{"formula": "NaCr2F6", "sg": "Cccm", "xc": "r²SCAN+U", "V/N [Å^3/atom]": 14.5}
{"formula": "RbGaSiO4", "sg": "P63", "xc": "DFT-PBE", "V/N [Å^3/atom]": 16.1}
{"formula": "CdB2O4 (cadmium metaborate)", "sg": "C2/c", "xc": "DFT-r2SCAN", "V/N [Å^3/atom]": 10.6}
{"formula": "Fe3NiAs4", "sg": "Pmc21", "xc": "DFT-r2SCAN", "V/N [Å^3/atom]": 14.1}
{"formula": "K2ScCrO4", "sg": "R-3m", "xc": "r²SCAN+U", "V/N [Å^3/atom]": 12.8}
{"formula": "TiTa2WIr4", "sg": "P4/mmm", "xc": "DFT-PBE", "V/N [Å^3/atom]": 15.6}
{"formula": "Mn5PtSn2", "sg": "P4/mmm", "xc": "DFT-r2SCAN", "V/N [Å^3/atom]": 16.7}
{"formula": "Na2Li4MgBeAl2S8", "sg": "P1", "case": "nonmagnetic calculation", "xc": "r²SCANh", "V/N [Å^3/atom]": 20.1}
{"formula": "CdZnCl4", "sg": "P2/m", "xc": "r²SCAN+rVV10", "V/N [Å^3/atom]": 24.6}
{"formula": "CsMgAsO4·6H2O", "sg": "F-43m", "xc": "r²SCAN+rVV10", "V/N [Å^3/atom]": 10.4, "lab value": "volume 10.49 Å³/atom (293 K, diffraction)"}
{"formula": "TlMnBr4", "sg": "R-3", "xc": "DFT-r2SCAN", "V/N [Å^3/atom]": 32.0}
{"formula": "BaZnBi2", "sg": "I4/mmm", "xc": "DFT-r2SCAN", "V/N [Å^3/atom]": 32.4}
{"formula": "FeScO3", "sg": "R3m", "xc": "r²SCAN+U+rVV10", "V/N [Å^3/atom]": 11.2}
{"formula": "C2P8S8", "sg": "P-1", "xc": "r²SCAN+D4", "V/N [Å^3/atom]": 22.6}
{"formula": "Mn2VF6", "sg": "C2/m", "xc": "r²SCAN+U", "V/N [Å^3/atom]": 12.0}
{"formula": "Eu3BiN", "sg": "Pm-3m", "xc": "DFT-PBE", "V/N [Å^3/atom]": 25.9}
{"formula": "Pt5Cu4Sb", "sg": "C2/m", "xc": "DFT-r2SCAN", "V/N [Å^3/atom]": 14.5}
{"formula": "Rb2TcNCl5", "sg": "I4/mmm", "xc": "r²SCAN+rVV10", "V/N [Å^3/atom]": 26.8}
{"formula": "CsRbPaF7", "sg": "P2/c", "xc": "r²SCAN+rVV10", "V/N [Å^3/atom]": 20.7}
{"formula": "Lu2AgAuTe4", "sg": "P21", "xc": "r²SCAN+rVV10", "V/N [Å^3/atom]": 29.1}
{"formula": "Ca2Ir3Si", "sg": "R-3m", "xc": "DFT-r2SCAN", "V/N [Å^3/atom]": 17.2}
{"formula": "KAsF6 (potassium hexafluoroarsenate(V))", "sg": "R-3", "xc": "DFT-r2SCAN", "V/N [Å^3/atom]": 13.8, "lab value": "volume 14.17 Å³/atom (291 K, diffraction)"}
{"formula": "Mg2AlCr3O8", "sg": "R-3m", "xc": "DFT-HSE06", "V/N [Å^3/atom]": 10.1}
{"formula": "Cs2HgS2", "sg": "I4/mmm", "xc": "DFT-PBE", "V/N [Å^3/atom]": 44.7}